rhombohedral AlN (aluminum nitride) (No. 160) was studied in DFT-r2SCAN, where its volume per atom equals 10.4 Å³/atom. Experiment gives AlN (P63mc) a volume of 10.43 Å³/atom (diffraction).
rhombohedral In₅N₃As₂ (No. 160) was studied in DFT-r2SCAN, where its volume per atom equals 20.1 Å³/atom.